{"formula": "AlTiB4", "sg": "P6/mmm", "case": "(11-20) plane strained biaxially by +1.5%", "xc": "PBEsol+DMFT", "calculated VBM–CBM gap [eV]": 0.00}
{"formula": "PbO2", "sg": "Pnma", "case": "+3% uniaxial strain along [010], other dimensions held", "xc": "DFT-PBEsol", "calculated VBM–CBM gap [eV]": 0.00, "observed": "unstrained PbO2 (β, P42/mnm): optical gap = 1.7 eV"}
{"formula": "Pt2Mo", "sg": "Immm", "case": "(010) plane strained biaxially by -2%", "xc": "r²SCAN+SOC", "calculated VBM–CBM gap [eV]": 0.00}
{"formula": "K2HgSiTe4", "sg": "I-42m", "case": "+0.75% uniaxial strain along [001]", "xc": "MVS", "calculated VBM–CBM gap [eV]": 1.64}
{"formula": "WMoO6", "sg": "P3m1", "case": "P3m1 order with 33% unlike pairs", "xc": "v2-sregTM", "calculated VBM–CBM gap [eV]": 1.94}
{"formula": "HfMnRhGe", "sg": "F-43m", "xc": "DFT-HSE06", "calculated VBM–CBM gap [eV]": 0.91}
{"formula": "GeSe", "sg": "I4/mmm", "xc": "DFT-r2SCAN", "calculated VBM–CBM gap [eV]": 0.00, "observed": "GeSe (orthorhombic, Pnma): band gap = 1.16 eV"}
{"formula": "Al4PAsSb2", "sg": "Amm2", "case": "at p = 1 GPa", "xc": "TPSS", "calculated VBM–CBM gap [eV]": 0.74}
{"formula": "InSc2S", "sg": "R-3m", "case": "+3% [1-100] uniaxial strain, lateral dimensions fixed", "xc": "r²SCAN+D3(BJ)-ATM", "calculated VBM–CBM gap [eV]": 0.00}
{"formula": "m-ZrO2", "xc": "evGW@r²SCAN", "calculated VBM–CBM gap [eV]": 5.87, "observed": "band gap = 5.5 eV"}
{"formula": "AlCaSbS", "sg": "R3m", "xc": "DFT-HSE06", "calculated VBM–CBM gap [eV]": 2.06}
{"formula": "PtCoTi6", "sg": "I4/mmm", "case": "+2% equibiaxial strain in (001), other strain components zero", "xc": "DFT-HSE06", "calculated VBM–CBM gap [eV]": 0.00}
{"formula": "VCo3", "sg": "Pm-3m", "case": "+3% biaxial strain in the (111) plane", "xc": "DFT-r2SCAN", "calculated VBM–CBM gap [eV]": 0.00}
{"formula": "AgScCa2S4", "sg": "P2/m", "xc": "DFT-HSE06", "calculated VBM–CBM gap [eV]": 1.38}
{"formula": "Zn2Be2STe3", "sg": "R3m", "case": "applied [11-20]–[0001] shear of +2.25%", "xc": "DFT-HSE06", "calculated VBM–CBM gap [eV]": 1.68}
{"formula": "Y2Ir6B", "sg": "Fm-3m", "xc": "DFT-r2SCAN", "calculated VBM–CBM gap [eV]": 0.00}
{"formula": "ZnMgLi2Na2Te4", "sg": "Cm", "case": "+1.2% axial strain in the [010] direction", "xc": "r²SCAN+rVV10", "calculated VBM–CBM gap [eV]": 1.61}
{"formula": "GaBiTa2O8", "sg": "Cm", "xc": "DFT (LDA)", "calculated VBM–CBM gap [eV]": 2.62}
{"formula": "PbCdSeTe", "sg": "P2/m", "xc": "r²SCANh", "calculated VBM–CBM gap [eV]": 0.41}
{"formula": "palladosilicide (Pd2Si)", "xc": "mBEEF", "calculated VBM–CBM gap [eV]": 0.00, "observed": "band gap = 0 eV (a metal, no gap)"}
{"formula": "NaLaZr2O6", "sg": "Pmn21", "xc": "DFT-PBEsol", "calculated VBM–CBM gap [eV]": 3.72}
{"formula": "Ru4PdGa5", "sg": "P4/mmm", "xc": "DFT-r2SCAN", "calculated VBM–CBM gap [eV]": 0.00}
{"formula": "Ag2CuPTe4", "sg": "I-4", "xc": "N12-SX", "calculated VBM–CBM gap [eV]": 0.52}
{"formula": "SnCd2Pb2S5", "sg": "I4mm", "xc": "r²SCANh", "calculated VBM–CBM gap [eV]": 0.75}